Calculations on PdSnSb<sub>2</sub> (space group R3m) with DFT (PBEsol) yield an average volume per atom of 30.5 Å^3/atom.

With DFT (PBE), we obtain for Zn<sub>2</sub>SnSiO<sub>6</sub> (space group R3) an electron band mass of 0.24 m₀.

Calculations on NaPt3B (space group P6/mmm) with PW91 yield an E<sub>form</sub> of -0.45 eV per atom.

Calculations on YPtBi (space group F-43m) with PET-OMat-S (machine-learned potential) yield a G<sub>VRH</sub> of 42.44 GPa, a polycrystalline Young's modulus (Hill) of 108.0 GPa, an elastic stiffness c11 of 130.6 GPa, an elastic stiffness c12 of 53.72 GPa, an elastic stiffness c44 of 45.33 GPa and a Hill-averaged Poisson ratio of 0.273.

With rev-vdW-DF2, we obtain for γ-copper(I) bromide ((001)-plane biaxial strain: +3%, cell clamped out of plane) (remark: without LO-TO splitting) an ω<sub>max</sub>(Γ) of 108 1/cm. In the lab, unstrained CuBr (F-43m) shows a highest zone-centre phonon of 135 cm⁻¹ (77 K, inelastic neutron scattering).

With mBJ, we obtain for CsLuTi<sub>2</sub>O<sub>6</sub> (space group Amm2) (1.5 GPa) a direction-averaged hole mass m<sub>h</sub> (harmonic mean) of 1.892 m₀.

With DFT (PBEsol), we obtain for HfZr2O6 (space group I4/mmm) an a-axis length of 3.572 Å, a lattice parameter c of 15.15 Å, a ρ of 7.849 g/cm³ and a mean nearest-neighbor separation of 2.184 Å.

Calculations on MoReS<sub>3</sub>Se (space group P3m1) with DFT (PBEsol) yield an average DOS within approximately ±0.2 eV of the Fermi level of 0.605 states/eV per atom and a max. atomic spin moment m<sub>s</sub> of 0.000 μ_B.

Calculations on 6H-SiC (space group P63mc) (+2% biaxial strain in the (0001) plane) with DFT (PBEsol) yield an a-axis length of 3.142 Å, a lattice parameter c of 15.05 Å, a ρ of 3.104 g/cm³, a mean nearest-neighbor separation of 1.895 Å, a shortest Si–X distance (X in the first shell) of 1.893 Å and a distance from Si to its farthest first-shell neighbor of 1.917 Å. As measured, unstrained SiC (6-layer polytype, P63mc) has a = 3.086, c = 15.117 Å (300 K, listed as wurtzite, but c matches 6H). As measured, unstrained SiC (α (6H), P63mc) has a density of 3.2 g/cm³.

With RPBE, we obtain for Ta3NbO10 (space group Cm) (+1.5% biaxial strain in the (100) plane) (remark: doubtful) an electron band mass of 0.47 m₀.

Calculations on HfZr2CN2 (space group I4mm) with DFT (PBEsol) yield an average DOS within approximately ±0.2 eV of the Fermi level of 0.253 states/eV per atom.

With PET-OMat-S (machine-learned potential), we obtain for Al2In2BiAs2Sb (space group Pmm2) (-2% uniaxial strain along [010]) an energy relative to the unstrained structure of 2.388 meV atom⁻¹ and a uniaxial normal stress (compression negative) of -1.247 GPa.

Calculations on HfWS<sub>3</sub>Se (space group P3m1) with TPSS yield a D(E<sub>F</sub>) of 0.252 states/eV per atom.

Calculations on Ti<sub>2</sub>PtCu (space group P4/mmm) with SevenNet-l3i5 (machine-learned potential) yield an E<sub>form</sub> of -0.50 eV per atom.

Calculations on hcp Re (space group P63/mmc) (+1.6% uniaxial strain along [1-100]) with EAM (force field) yield a lowest zone-center optical phonon frequency (negative if imaginary) of 125.8 1/cm.

With DFT (PBEsol), we obtain for ZrVW (space group Imma) an average DOS within approximately ±0.2 eV of the Fermi level of 1.118 states/eV per atom.

Calculations on Mo3ReS8 (space group P-6m2) (P = 1 GPa) with PBE+D3(BJ) yield a change in cell volume of -1.798 %.

With rev-vdW-DF2, we obtain for scandium aluminate (ScAlO<sub>3</sub>) (space group R3m) (-2% uniaxial strain parallel to [11-20]) a direction-averaged hole mass m<sub>h</sub> (harmonic mean) of 0.876 m₀, an energy relative to the unstrained structure of 3.013 meV atom⁻¹ and a uniaxial normal stress (compression negative) of -4.636 GPa.

Calculations on cubic perovskite AgMgF3 (space group Pm-3m) with DFT (PBEsol) yield an average volume per atom of 12.0 Å^3/atom.

Calculations on HgInGaTe<sub>4</sub> (space group I-4) (ε<sub>biax</sub> = +2.25% in the (001) plane) with DFT (r2SCAN) (remark: without LO-TO splitting) yield an ω<sub>max</sub>(Γ) of 204 1/cm.

Calculations on Si<sub>5</sub>GeP<sub>8</sub> (space group Pm) with DFT (r2SCAN) yield an average volume per atom of 20.5 Å^3/atom.

Calculations on La<sub>2</sub>PtPdBi<sub>2</sub> (space group R3m) with DFT (PBEsol) yield a ρ of 10.29 g/cm³, a mean nearest-neighbor separation of 2.956 Å, an a-axis length of 4.846 Å, a lattice parameter c of 23.73 Å and an avg. NN distance at the La site (4 neighbors) of 2.967 Å.

Calculations on WTiMo2Te8 (space group Pm) (under biaxial strain of +4.5% in the (010) plane) with PBE+D3(BJ) yield an average volume per atom of 25.6 Å^3/atom.

With PBE+D3(BJ), we obtain for BiSbTe<sub>3</sub> (space group R3m) (1.5 GPa) an a-axis length of 4.288 Å, a lattice parameter c of 29.52 Å, a ρ of 7.562 g/cm³, a mean nearest-neighbor separation of 3.044 Å, a shortest Bi–X distance (X in the first shell) of 3.049 Å and a distance from Bi to its farthest first-shell neighbor of 3.201 Å.